Computed values

Cd₂PI in #160, [11̄00] axis strained uniaxially by +1% | LDA | volume: 29.6 Å^3/atom
PbZnSe₂ in #160 | LDA | volume: 25.6 Å^3/atom
HfGeO₄ in #115 | rev-vdW-DF2 | volume: 10.6 Å^3/atom [experimental value: HfGeO4 (I41/a): volume = 10.34 Å³/atom (diffraction)]
MoRu in P-6m2, at 2.5 GPa | rev-vdW-DF2 | volume: 14.6 Å^3/atom
Ga₄I₇ in #166 | GGA-PBEsol | volume: 37.6 Å^3/atom
Cs2CuNbSe4 in Fddd, +1.5% uniaxial strain along [001] | PET-OMat-S (machine-learned potential) | volume: 35.8 Å^3/atom [experimental value: unstrained Cs2CuNbSe4 (Fddd): volume = 33.39 Å³/atom (293 K, diffraction)]
FeCoSi₄ in #166 | rev-vdW-DF2 | volume: 12.9 Å^3/atom
MnMoN₂ in #187, at 12 gigapascals | r²SCAN | volume: 9.1 Å^3/atom
InGaScAlO₆ in #8, ε_biax = -1.5% in the (001) plane | MACE-MPA-0 (machine-learned potential) | volume: 11.9 Å^3/atom
Al3NP2 in C222, +2% uniaxial strain along [100] | GGA-PBEsol | volume: 16.6 Å^3/atom
GeSb2S4 in R-3m, -1% biaxial strain in the (0001) plane | LDA | volume: 20.8 Å^3/atom
ordered In₀.₅Ga₀.₅S in #164 | PBE+D3 | volume: 24.4 Å^3/atom
Ga3Al3N5As in Cm | GGA-PBE | volume: 12.8 Å^3/atom
ordered RuCl₁.₅I₁.₅ in #38 | rev-vdW-DF2 | volume: 27.3 Å^3/atom
Sc₃GaAlN₅ in #107, ε_biax = -0.75% in the (001) plane | r²SCAN | volume: 10.5 Å^3/atom
ordered Sn₀.₂₅Si₀.₇₅O₂ in #156 | SevenNet-l3i5 (machine-learned potential) | volume: 19.8 Å^3/atom
LiBeAs in P4/nmm | WC | volume: 14.2 Å^3/atom [experimental value: volume = 14.57 Å³/atom (diffraction)]
InAlPAs in #25, at 1.5 gigapascals | GGA-PBE | volume: 24.3 Å^3/atom
ordered GaTe₀.₅Se₀.₅ in #187 | PET-OMat-S+D3(BJ) (machine-learned potential) | volume: 27.2 Å^3/atom
CuAu-ordered Ga₀.₅Al₀.₅N in #115, [001] axis strained uniaxially by -3% | r²SCAN | volume: 10.8 Å^3/atom
Li₂ZrWO₆ in #146 | PW91 | volume: 11.0 Å^3/atom
CdPbPSb in #160 | PET-OMAD-S (machine-learned potential) | volume: 31.4 Å^3/atom
Sn2TeSe in Pmc21 | PBE+rVV10L | volume: 29.7 Å^3/atom
ordered Cd₀.₅Zn₀.₅Te in #156, [112̄0] axis strained uniaxially by -1.5% | bond-order (force field) | volume: 30.5 Å^3/atom
AlIn₂GaO₆ in #146 | GGA-PBE | volume: 11.0 Å^3/atom
CdF2 in P42/mnm | PET-MAD-S 1.6 (machine-learned potential) | volume: 15.2 Å^3/atom [experimental value: CdF2 (Fm-3m): volume = 13.03 Å³/atom (diffraction)]
ordered CdSe₀.₅Te₀.₅ in #156, ε_biax = -1.6% in the (0001) plane | GGA-PBEsol | volume: 30.3 Å^3/atom
BaSrTa₂O₆ in #38, [100] axis strained uniaxially by +1.6% | GGA-PBEsol | volume: 13.3 Å^3/atom
ZrVTe₈ in #89, [110] axis strained uniaxially by -0.5% | GGA-PBEsol | volume: 28.4 Å^3/atom
PbSi₄CGe₄ in #160 | PET-MAD-S 1.6 (machine-learned potential) | volume: 21.0 Å^3/atom
SrBaRhO4 in I4mm, +2.4% biaxial strain in the (001) plane | GGA-PBEsol | volume: 14.7 Å^3/atom
SnGe₄Pb in #5 | SevenNet-l3i5 (machine-learned potential) | volume: 25.1 Å^3/atom